CsFeP2O7 (P21/c): theory against experiment

Volume
- calculated, r²SCAN+U: 14.28 Å³/atom
- expt.: 14.09 Å³/atom (293 K, diffraction)